Calculated properties

HSE run on HfZrS4 (P-1), C2/m ordered phase, 33% dissimilar pairs finished: calculated bandgap energy = 1.6 eV
DFT-LDA run on In2ScGa2AlN6 (Cm), [001] axis strained uniaxially by +0.5% finished: calculated bandgap energy = 1.3 eV
HSE06@PBE run on rocksalt strontium oxide (Fm-3m) finished: calculated bandgap energy = 5.0 eV [experiment: band gap 5.8 eV]
GW (G₀W₀@PBE) run on NaBeSb (P63/mmc), -2.4% biaxial strain in the (0001) plane, other dimensions held finished: calculated bandgap energy = 1.3 eV
r²SCAN run on titanium dioxide (Fm-3m), with the lattice vectors of ZrO2 finished: calculated bandgap energy = 1.3 eV [experiment: unstrained TiO2 (anatase, I41/amd): band gap 3.2 eV (bulk)]
PBE+SOC run on OsAl2 (I4/mmm), under biaxial strain of -1.6% in the (001) plane finished: calculated bandgap energy = 0.4 eV
DFT-LDA run on Rb2AuInI6 (Fm-3m) finished: calculated bandgap energy = 0.0 eV
GGA-PBEsol run on GaSn2 (Fm-3m), on the lattice of AgSn2 finished: calculated bandgap energy = 0.0 eV
GW (G₀W₀@PBE) run on α-germanium telluride (R3m), under biaxial strain of +1.6% in the (0001) plane finished: calculated bandgap energy = 0.6 eV [experiment: unstrained GeTe (R3m): optical gap 0.5 eV]
r²SCAN run on cubic cesium silver antimony bromide finished: calculated bandgap energy = 1.1 eV [experiment: band gap 1.64 eV (double perovskite, indirect)]
GGA-PBEsol run on Cu6PtGa (P4/mmm) finished: calculated bandgap energy = 0.0 eV
revPBE+D3(BJ) run on wurtzite cadmium oxide finished: calculated bandgap energy = 0.0 eV [experiment: CdO (Fm-3m): band gap 0.8 eV]